Task: estimate the r2SCAN+U, with HSE06's ε∞ result for FeMgCa3NaSi4O14 [No. 1].
Answer: low-frequency dielectric constant 10

Task: estimate the DFT-r2SCAN result for MnBaS2 [No. 62].
Answer: enthalpy of formation -1.8 eV atom⁻¹

Q: What does strained cells' levels (r2SCAN, without spin-orbit coupling) give for V2BaO6 [No. 60]?
A: The electron deformation potential is 2.2 eV.

Q: What does G0W0@r2SCAN (with r2SCAN's spin-orbit coupling added) give for InNaSe2 [No. 166]?
A: The theoretical ΔEg (direct minus fundamental, SOC-corrected G0W0) is 0.23 eV.

Task: estimate the strained cells' stresses (r2SCAN+rVV10) result for Zn2SiSe4 [No. 121].
Answer: longitudinal elastic constant supplied to AMSET 79 GPa

Task: estimate the PBEsol, with the gap widened to HSE06's result for LiNaAs2S4 [No. 1].
Answer: high-frequency dielectric constant with the band gap corrected to the HSE06 value 6.2 and total (electronic + ionic) dielectric constant with the gap shifted to that of HSE06 12.6

Task: estimate the DFT-r2SCAN result for CdRhBa(210) [No. 62].
Answer: surface energy γ 0.6 J m⁻²

Q: What does r2SCAN+rVV10 give for La3AsS6 [Cmc21]?
A: The calculated density is 4.20 g/cm^3, the decomposition energy ΔEd (compound minus competing phases) is 69 meV per atom and the energy of cohesion is 5.31 eV atom⁻¹.

Q: What does Boltzmann equation in PET-MAD, on a structure that the potential relaxed and DFT didn't give for In2SbP [I-42d] (temperature: 300)?
A: The average lattice thermal conductivity at 300 K from the Boltzmann transport equation with a machine-learned potential is 12.56 W/(m K), the lattice contribution to the thermal conductivity at 300 K, maximum over all directions (Boltzmann transport, machine-learnt potential) is 12.67 W/(m K), the lattice contribution to the thermal conductivity at 300 K, minimized over direction (Boltzmann equation, ML interatomic potential) is 12.34 W/(m K), the κph anisotropy ratio (max/min, 300 K, MLFF + BTE) is 1.03, the orientation-averaged phonon thermal conductivity at 300 K excluding phonon-isotope scattering (BTE with MLIP force constants) is 12.61 W/(m K) and the average fractional linewidth Γ/ω at T = 300 K from the phonon BTE with an ML potential is 0.62 %.

Task: estimate the r2SCAN+rVV10 result for SnIn2Se4 [No. 12].
Answer: volume 27 Å3/atom

Task: estimate the DFT-r2SCAN result for NbPSe [No. 71].
Answer: magnetization M 0.0 μB per atom

Task: estimate the r2SCAN+rVV10 result for stannite GaZn2CuSe4 [No. 121].
Answer: G 31 GPa and modulus of elasticity in tension 81 GPa

Q: What does DFT-r2SCAN give for Ag3NdTe3(11-26) [No. 148]?
A: The surface energy γ is 0.3 J m⁻².

Task: estimate the DFT-r2SCAN result for UNiGe [Pnma].
Answer: intermediate-to-maximum principal plasma frequency ratio 0.76, solar absorption efficiency of a flat surface 47 %, daylight transmittance at a film thickness of 10 nm 21 %, plasmonic quality factor −ε1/ε2 at 555 nm 0.00, reflectance (555 nm) 51 % and reflectance difference between polarizations at 555 nm 6 points

Task: estimate the DFT-r2SCAN result for the (112) surface of Ag2ZnSiS4 [I-4].
Answer: surface energy γ 0.6 J m⁻²

Q: What does DFT-r2SCAN give for the (10-11) surface of Hf3ZrN4 [P63/mmc]?
A: The surface energy γ is 2.2 J m⁻².

Task: estimate the strained cells' stresses (r2SCAN) result for LiBO2 [No. 122].
Answer: longitudinal elastic constant supplied to AMSET 333 GPa

Task: estimate the Slack's formula on r2SCAN+rVV10's elastic constants result for Mg2ZnSeS2 [Cmc21].
Answer: lattice thermal conductivity at 300 K from the Slack model 1.67 W/(m K)

Q: What does r2SCAN+U give for K2Mn3H4P4O12 [No. 166]?
A: The enthalpy of formation is -2.0 eV atom⁻¹.

Q: What does DFT-r2SCAN give for GaInAg2O4 [No. 10]?
A: The calculated density is 7.23 g/cm^3, the decomposition energy ΔEd (compound minus competing phases) is 27 meV per atom and the energy of cohesion is 4.08 eV atom⁻¹.

Q: What does DFT-r2SCAN give for Cu3AsSe3S(010) [No. 8]?
A: The surface energy γ is 0.3 J m⁻².

Task: estimate the AMSET without the carriers' screening of phonons (r2SCAN's bands fitted to HSE06's, with spin-orbit coupling) result for La2GeCl2 [No. 164].
Answer: μh (AMSET, 900 K) 2 cm²/(V s), p-type PF_max (AMSET, 900 K) 10.8 μW/(cm K²), Seebeck coefficient calculated with AMSET at 900 K and a hole concentration of 10¹⁹ cm⁻³ 250 μV K⁻¹, p-type zT_max at 900 K for an assumed κ_lat 0.72, AMSET hole mobility along the second-best axis at 900 K 2 cm²/(V s) and polar optical phonon scattering rate of holes in the pure crystal at 900 K 560.5 per ps

Task: estimate the r2SCAN's bands fitted to HSE06's (with spin-orbit coupling) result for CdCu2SiSe2S2 [No. 5].
Answer: band-gap energy of the bands employed, from HSE06 with spin-orbit coupling (SOC) 1.85 eV

Q: What does optB86b-vdW give for AlYC [No. 63]?
A: The volume is 18 Å3/atom.

Q: What does Boltzmann equation in r2SCAN give for zircon-type VLaO4?
A: The relative coherence contribution to the lattice thermal conductivity at 300 K (BTE, r2SCAN) is 3.58 %, the κph anisotropy ratio (max/min, 300 K, r2SCAN-BTE) is 1.40, the worst-direction phonon thermal conductivity kph at 300 K (Boltzmann transport, r2SCAN) is 7.13 W/(m K), the mean relative spectral width of the phonon modes at 300 K from Boltzmann transport theory at the r²SCAN level is 1.84 % and the isotropic average of the lattice thermal conductivity at 300 K at the r2SCAN level is 8.07 W/(m K).

Task: estimate the r2SCAN+U result for ScCrSbO6 [Cc].
Answer: bulk modulus 177 GPa

Experimentally, Ga4SrO7 (C2/c) has a volume of 14.11 Å³/atom (diffraction).
Task: estimate the r2SCANh result for Ga4SrO7 [No. 15].
Answer: volume 14 Å3/atom

Q: What does strained cells' levels (r2SCAN, without spin-orbit coupling) give for AlIn7P8 [No. 216]?
A: The electron deformation potential is 6.4 eV.

Task: estimate the the Boltzmann equation for a metal (on r2SCAN's electron-phonon coupling, with PBEsol's spin-orbit correction) result for MnP-type ZrTe.
Answer: electron mean free path λ at 300 K (r2SCAN, with any SOC correction) 5.7 nm, ρph(300 K) 85.85 uOhm cm, r2SCAN resistivity of a square wire of width 8 nm at 300 K, including any spin-orbit correction 105.0 uOhm cm, electron Drude lifetime τD at T = 300 K from r2SCAN, with spin–orbit correction if any 15.0 fs, resistivity anisotropy ρ_max/ρ_min (r2SCAN, with any spin-orbit correction) 1.58 and r2SCAN electron-phonon resistivity at 300 K in the lowest-resistivity direction, including any SOC correction 73.08 uOhm cm

Task: estimate the r2SCAN+rVV10 result for LaY3Mn4Si4 [P4mm].
Answer: ωp,a 0.96 eV, ωp,b 0.96 eV, plasma frequency ωp along c 0.88 eV, free-carrier plasma frequency along the direction where it is highest 0.96 eV and difference in squared plasma frequency (majority spin minus minority spin) 0 eV²

Task: estimate the ensemble Monte Carlo (on r2SCAN's valleys corrected by HSE06) result for AlGaP2 [No. 115].
Answer: relative decrease in electron velocity between the peak-velocity field and twice that field 14 %, electron peak velocity v_peak 1.314 10⁷ cm/s, field strength at which the electron drift velocity rises to 90% of its maximum 78 kV/cm, MC-simulated electron mobility μn along the applied field 380 cm²/(V s), average electron energy at 100 kV/cm 0.169 eV and average electron velocity over the first 50 nm at 100 kV/cm 1.30 10⁷ cm/s

Task: estimate the DFT-HSE06 result for FeAsTe [No. 14].
Answer: theoretical Eg^dir 1.61 eV